Simulation summary

At the r2SCAN+D3(BJ) level, Au (space group Fm-3m, No. 225) (under uniaxial strain of +1.6% in the [001] direction) shows an atomic volume of 17.5 Å³/atom. Experimentally, unstrained Au (Fm-3m) has a volume of 16.96 Å³/atom (diffraction).
At the PBEsol level, Co4Pt3Pd (space group Pmmm, No. 47) (P = 12 GPa) shows an atomic volume of 12.3 Å³/atom.
According to PBE, In5P2As3 (space group Imm2, No. 44) (-1% (010) biaxial strain) has an atomic volume of 27.9 Å³/atom.
According to SevenNet-0 (machine-learned potential), HfS2 (space group P21/c) has an atomic volume of 20.0 Å³/atom.
According to PBE, Fe3CoNi2 (space group C2/m) (+2% uniaxial strain along [001]) has an atomic volume of 11.4 Å³/atom.
At the LDA level, Ge2SbGaTe5 (space group P3m1, No. 156) (+1.5% (0001) biaxial strain) shows an atomic volume of 27.3 Å³/atom.
At the RPBE level, hcp Hf (space group P63/mmc, No. 194) shows an atomic volume of 23.2 Å³/atom. In the lab, it shows a volume of 22.38 Å³/atom (diffraction).
At the PBEsol level, InGaAlP3 (space group Cm, No. 8) shows an atomic volume of 21.8 Å³/atom.
According to r2SCAN+rVV10, GeSi6C7 (space group R3m) has an atomic volume of 10.5 Å³/atom.
At the PBEsol level, AuScSe2 (space group P3m1, No. 156) shows an atomic volume of 24.5 Å³/atom.
At the r²SCAN level, Ni8GeSi7 (space group Pm, No. 6) (under uniaxial strain of +3% in the [100] direction) shows an atomic volume of 12.1 Å³/atom.
According to PBE+D3(BJ), Ga4Sb3P (space group P-43m, No. 215) has an atomic volume of 26.5 Å³/atom.
According to Tersoff (force field), GeSi2 (space group P-3m1, No. 164) (under uniaxial strain of +2.4% in the [1-100] direction) has an atomic volume of 21.1 Å³/atom.
At the PET-OMat-S (machine-learned potential) level, CsSnClI2 (space group Pmmm) shows an atomic volume of 44.1 Å³/atom.
At the r²SCAN level, CaCo2As2 (space group I4/mmm) shows an atomic volume of 16.2 Å³/atom.
At the PBE+D3(BJ) level, TiZrSe4 (space group P-6m2, No. 187) shows an atomic volume of 22.8 Å³/atom. As measured, TiZrSe4 (P2/m) has a volume of 23.13 Å³/atom (diffraction).
According to PET-OMAD-S (machine-learned potential), SrMg2PAs (space group P4mm, No. 99) has an atomic volume of 26.6 Å³/atom.
According to MACE-MPA-0 (machine-learned potential), InGaSb2 (space group Cm, No. 8) (ordered, space group Cm, 54% unlike pairs) has an atomic volume of 32.9 Å³/atom.
At the EAM (force field) level, CoAgCu (space group P3m1, No. 156) (-1.5% (0001) biaxial strain) shows an atomic volume of 13.5 Å³/atom.
At the PBEsol level, GaAlO3 (space group R3c, No. 161) (+1.5% (0001) biaxial strain) shows an atomic volume of 9.3 Å³/atom.
At the MACE-MPA-0 (machine-learned potential) level, Ba2TiSnO6 (space group P4/mmm) (+1% biaxial strain in the (110) plane) shows an atomic volume of 14.0 Å³/atom.
At the MACE-MPA-0+D3(BJ) (machine-learned potential) level, ZnAl2SiO6 (space group P-3m1, No. 164) shows an atomic volume of 10.2 Å³/atom.
According to LDA, body-centered cubic Nb has an atomic volume of 17.2 Å³/atom. When it is measured, the volume is 17.98 Å³/atom (diffraction).
At the LDA level, HfTi3O8 (space group C222, No. 21) (under uniaxial strain of +1.2% in the [010] direction) shows an atomic volume of 11.7 Å³/atom.
At the PBE level, MgCdZn2O4 (space group P3m1, No. 156) (-1% (0001) biaxial strain) shows an atomic volume of 13.3 Å³/atom.
At the PBE level, Pb3SnSeTe3 (space group P4/mmm, No. 123) (under uniaxial strain of +1% in the [110] direction) shows an atomic volume of 33.7 Å³/atom.
According to PBEsol, Rh2CuAl5 (space group Pm) has an atomic volume of 14.0 Å³/atom.
According to PBE, bcc Mo (+1.6% (001) biaxial strain) has an atomic volume of 16.1 Å³/atom. In experiments on unstrained Mo (Im-3m), the volume is 15.57 Å³/atom (diffraction).
At the MACE-MPA-0 (machine-learned potential) level, Pb2ZrTiO6 (space group Pmm2, No. 25) shows an atomic volume of 14.7 Å³/atom.
At the PBEsol level, Mo2CoS4 (space group C2/m, No. 12) (+1% (001) biaxial strain) shows an atomic volume of 14.7 Å³/atom. In the lab, unstrained Mo2CoS4 (C2/m) shows a volume of 15.82 Å³/atom (diffraction).
According to PET-MAD-S 1.6 (machine-learned potential), TiMoS5 (space group Pmn21, No. 31) (remark: doubtful: it relaxed to a cell whose proportions differ from the given one's by over 8%) has an atomic volume of 25.8 Å³/atom.
At the PBEsol level, AgCuPdSn (space group Pm) (-2.4% biaxial strain in the (100) plane) shows an atomic volume of 15.6 Å³/atom.